SnGe (space group F-43m) was studied in SCAN, where its cell volume per atom equals 28.8 A^3/atom.
Within GGA-PBE, Ho2MnGe3 (space group P6/mmm, no. 191) is found to have a cell volume per atom of 20.1 A^3/atom.
Within CHGNet 0.3.0 (machine-learned potential), ordered W0.5Mo0.5Si2 (space group Cmme, no. 67) is found to have a cell volume per atom of 13.6 A^3/atom.
Co4HfZrSi4 (space group Cmmm, no. 65) ((001) plane strained biaxially by +3%) was studied in r²SCAN, where its cell volume per atom equals 13.7 A^3/atom.
ordered GaSb0.25P0.75 (space group P-43m, no. 215) was studied in PET-MAD-S 1.6 (machine-learned potential), where its cell volume per atom equals 22.2 A^3/atom.
Within LDA, Mg2CdZnTe4 (space group P3m1, no. 156) (P3m1 configuration, 10% heteroatomic pairs) (remark: doubtful: the cell isn't fully relaxed) is found to have a cell volume per atom of 31.7 A^3/atom.
Ag2HgSiTe4 (space group I-42m) was studied in GGA-PBEsol, where its cell volume per atom equals 30.8 A^3/atom.
Within CHGNet 0.3.0 (machine-learned potential), Mn3OF5 (space group P-1) (+1.5% biaxial strain in the (001) plane) (remark: not the ground state) is found to have a cell volume per atom of 13.1 A^3/atom.
CdO (space group P42/mnm) was studied in optB88-vdW, where its cell volume per atom equals 17.5 A^3/atom. Experiment gives CdO (Fm-3m) a volume of 12.95 Å³/atom (diffraction).
Within r²SCAN, CoPt2NiSi2 (space group R3m) (at 12 GPa) is found to have a cell volume per atom of 13.5 A^3/atom.
Within GGA-PBEsol, Tl2Ga2SeTe3 (space group Fmm2) is found to have a cell volume per atom of 28.4 A^3/atom.
Within SevenNet-l3i5 (machine-learned potential), Pd7Ge2Si2 (space group P3m1, no. 156) is found to have a cell volume per atom of 16.0 A^3/atom.
Within GGA-PBEsol, YScN2 (space group C2/m, no. 12) is found to have a cell volume per atom of 12.8 A^3/atom.
Within MACE-MPA-0 (machine-learned potential), hexagonal GdH3O3 ((0001) plane strained biaxially by +0.5%) is found to have a cell volume per atom of 9.3 A^3/atom. Measurements on unstrained GdH3O3 (P63/m) find a volume of 9.00 Å³/atom (diffraction).
Ge3C (space group P3m1, no. 156) was studied in GFN1-xTB (tight binding), where its cell volume per atom equals 18.6 A^3/atom.
HgSnSTe (space group P4/mmm, no. 123) (under 1.5 GPa pressure) was studied in GGA-PBE, where its cell volume per atom equals 26.5 A^3/atom.
Within PET-OMat-S (machine-learned potential), MoCr2Si6 (space group C222, no. 21) is found to have a cell volume per atom of 12.5 A^3/atom.
GeO (space group Fm-3m, no. 225) was studied in GGA-PBEsol, where its cell volume per atom equals 13.0 A^3/atom.
rock-salt ScN (uniaxially strained by -2.4% along [110]) was studied in LDA, where its cell volume per atom equals 10.7 A^3/atom. When unstrained ScN (Fm-3m) is measured, the volume is 11.46 Å³/atom (diffraction).
ordered Ge1.5Si1.5N4 (space group P-6, no. 174) was studied in SevenNet-0 (machine-learned potential), where its cell volume per atom equals 11.6 A^3/atom.
Within PET-OMat-S (machine-learned potential), ordered Ge0.5Si0.5O2 (space group C2221, no. 20) (uniaxially strained by +1% along [001]) is found to have a cell volume per atom of 15.5 A^3/atom.
Within LDA, NbN (space group P63mc) is found to have a cell volume per atom of 12.6 A^3/atom. Experiment gives NbN (Fm-3m) a volume of 10.47 Å³/atom (diffraction).
Within PET-OMat-S (machine-learned potential), Ru5Cu2Al3 (space group P2/m) (at 15 GPa) is found to have a cell volume per atom of 12.5 A^3/atom.
Within GGA-PBE, Ca2ScTaO6 (space group Amm2, no. 38) is found to have a cell volume per atom of 13.5 A^3/atom.
Within PET-OMat-S+D3(BJ) (machine-learned potential), sinoite (Si2N2O) (uniaxially strained by +2% along [001]) is found to have a cell volume per atom of 12.0 A^3/atom. Experimentally, unstrained Si2N2O (Cmc21) has a volume of 11.81 Å³/atom (diffraction).
Ga3AlAs3Sb (space group P3m1) (+1.2% biaxial strain in the (10-10) plane) was studied in GFN1-xTB (tight binding), where its cell volume per atom equals 24.9 A^3/atom.
Within GGA-PBE, ordered ZrS1.75Se0.25 (space group R3m, no. 160) is found to have a cell volume per atom of 24.3 A^3/atom.
TiSiC2 (space group P63mc, no. 186) ((0001) plane strained biaxially by +1%) was studied in GGA-PBE, where its cell volume per atom equals 12.0 A^3/atom.
SnSiGe2 (space group P3m1) (P3m1 order with 25% unlike pairs) was studied in GFN1-xTB (tight binding), where its cell volume per atom equals 25.7 A^3/atom.
Within MACE-MPA-0+D3(BJ) (machine-learned potential), SiO2 (space group P6222) is found to have a cell volume per atom of 13.8 A^3/atom. In the lab, it shows a volume of 13.23 Å³/atom (diffraction).
Within PBE+D3(BJ), wurtzite CdTe (space group P63mc) is found to have a cell volume per atom of 35.2 A^3/atom. In the lab, CdTe (F-43m) shows a volume of 34.01 Å³/atom (diffraction).
HfTaV4 (space group R-3m, no. 166) was studied in PET-MAD-S 1.6 (machine-learned potential), where its cell volume per atom equals 15.6 A^3/atom.